Computed values

Compound & Symmetry & Case & Functional & Remark & Result & lab value \\
\hline
Ba$_{2}$ZnTeO$_{6}$ & Fm-3m, cubic & - & GGA-PBE & - & volume 14.0 Å³/atom & - \\
copper calcium tin selenide (Cu$_{2}$CaSnSe$_{4}$) & I-42m, tetragonal & - & MACE-MPA-0 (machine-learned potential) & - & formation energy -0.65 eV/atom & - \\
stishovite (silica) & P4$_{2}$/mnm, tetragonal & +3% uniaxial deformation along [100] & BKS (force field) & - & energy relative to the unstrained cell 10.72 meV/atom; uniaxial stress, positive in tension 14.93 GPa & - \\
indium aluminum arsenide (In$_{2}$Al$_{3}$As$_{5}$) & C2, monoclinic & - & GGA-PBE & - & computed smallest direct gap 0.808 eV & - \\
Ge3Si3N8 & C2 & +1% uniaxial strain along [100] & PBEsol+D3(BJ) & - & mean electron effective mass 0.38 m_e & - \\
lutetium barium copper oxide (LuBa$_{2}$Cu$_{3}$O$_{6}$) & P4/mmm, tetragonal & (110)-plane biaxial strain: -1% & PET-OMat-S (machine-learned potential) & - & energy relative to the unstrained cell 1.645 meV/atom; mean in-plane stress, positive in tension -1.821 GPa & - \\
chromium(II) bromide & P-3m1, trigonal & - & r²SCAN & doubtful: it includes the strain energy of another functional's geometry & formation energy -1.06 eV/atom & CrBr2 (monoclinic, C2/m): formation enthalpy -72.2 kcal/mol, or -1.04 eV/atom (298 K) \\
Ta-W compound Ta$_{2}$W$_{3}$ & Fmmm, orthorhombic & (010)-plane biaxial strain: -1.2% & GGA-PBEsol & - & computed band gap 0.00 eV & - \\
Hf2Ti2NbN5 & Cm & - & WC & - & computed band gap 0.00 eV & - \\
Co-Ni-Al compound Co$_{4}$Ni$_{3}$Al$_{7}$ & P3m1, trigonal & - & GGA-PBE & - & density of states within about 0.4 eV of the Fermi level 0.833 states/eV per atom; spin polarisation near the Fermi level -38.44 %; largest spin moment on one atom 1.415 μB & - \\
chalcopyrite copper aluminum diselenide & - & (001)-plane biaxial strain: +3% & GGA-PBEsol & - & strain normal to the (001) plane -3.823 % & - \\
R8 Sn & R-3 & at 2.5 GPa & optB88-vdW & - & density of states within about 0.2 eV of the Fermi level 0.197 states/eV per atom & - \\
gallium aluminum nitride (GaAlN$_{2}$) & P3m1, trigonal & (10-10)-plane biaxial strain: +1.5% & GGA-PBEsol & - & lattice constant c 15.50 Å; density 4.646 g/cm³; mean distance to the nearest neighbour 1.923 Å; shortest distance from N to its first shell of neighbours 1.911 Å; longest distance from N to its first shell of neighbours 1.983 Å; strain normal to the (10-10) plane -0.928 % & - \\
indium aluminum nitride (InAl$_{3}$N$_{4}$) & P3m1, trigonal & - & GGA-PBE & - & computed band gap 1.43 eV & - \\
Fe-Pt-Pd compound Fe$_{2}$PtPd & Pmm2, orthorhombic & - & EAM (force field) & - & volume 12.9 Å³/atom & - \\
InAlB$_{2}$N$_{4}$ & P3m1, trigonal & - & PET-OMat-S (machine-learned potential) & - & volume 9.4 Å³/atom & - \\
strontium iron cobalt oxide (Sr$_{2}$FeCoO$_{6}$) & P4/mmm, tetragonal & - & GGA-PBEsol & - & lattice constant a 3.775 Å; lattice constant c 7.605 Å; density 5.916 g/cm³; mean distance to the nearest neighbour 2.039 Å & - \\
Ge$_{3}$Si & R-3m, rhombohedral & under +4.5% shear between [11-20] and [1-100] & GFN1-xTB (tight binding) & - & energy relative to the unstrained cell 5.741 meV/atom; shear stress 1.637 GPa & - \\
Cd$_{7}$SeTe$_{6}$ & R-3m, rhombohedral & - & PET-OMAD-S (machine-learned potential) & - & formation energy -0.29 eV/atom & - \\
Cu-Ni compound CuNi & P-6m2, hexagonal & - & MACE-MPA-0 (machine-learned potential) & - & volume 11.4 Å³/atom & - \\
Zn$_{2}$SSe & P-4m2, tetragonal & -1.5% uniaxial deformation along [100] & HSE06@PBE & - & computed smallest direct gap 2.689 eV & - \\
Al$_{4}$PAs$_{2}$Sb & Pm, monoclinic & +2.4% axial strain along [001] at fixed cross-section & DFT-LDA & - & mean electron effective mass 0.24 m_e & - \\
TaP & I41md & - & PET-MAD-S 1.6 (machine-learned potential) & - & bulk modulus 168 GPa & bulk modulus 225 GPa (synchrotron XRD in a diamond anvil cell) \\
tantalum pentoxide & Cmmm, orthorhombic & (001)-plane biaxial strain: +1% & GW (G₀W₀@PBE) & - & computed smallest direct gap 4.061 eV & unstrained Ta2O5 (Amm2): band gap 4.0 eV (powder, diffuse reflectance) \\